Computed values

According to PBEsol+D3, Na2Sb2SeS3 (space group Pm, monoclinic) has a theoretical band gap of 0.9 eV.

At the DFT (PBEsol) level, Ag4Ta (space group I4/m, tetragonal) shows a bulk modulus of 150 GPa.

At the DFT (PBEsol) level, a neutral Sr vacancy (site 1 of 2) in KSr2InBr6 (space group R3) (30-atom cell, from the pure elements) shows a defect formation energy of 4.6 eV.

At the SevenNet-l3i5+D3(BJ) (machine-learned potential) level, zirconium tungstate (space group P-3m1, trigonal) shows a volume of 17 Å³/atom. When ZrW2O8 (P213) is measured, the volume is 17.44 Å³/atom (diffraction).

According to PET-OMat-S (machine-learned potential), a neutral B-on-S antisite (site 1 of 3) in Ag2SbBS4 (space group Pmn21) (32-atom cell, from the pure elements) has a defect formation energy of 3.1 eV.

At the TM level, a (100)-oriented ZnMg2S2Se surface (space group Cmc21, orthorhombic) (11.9 Å thick) shows an electron affinity of 3.0 eV.

According to DFT-LDA, a (10-10)-oriented FeV2 surface (space group P-3m1, trigonal) (14.0 Å thick) has a density of states within about 0.2 eV of the Fermi level of 0.936 states/eV per atom.

According to EAM (force field), Ti6CoCu (space group I4/mmm) has an elastic constant C44 of 80.10 GPa, a Poisson's ratio (Hill average) of 0.362, a longitudinal speed of sound in a polycrystal of 5.523 km/s, a transverse speed of sound in a polycrystal of 2.565 km/s and an elastic Debye temperature of 340.4 K.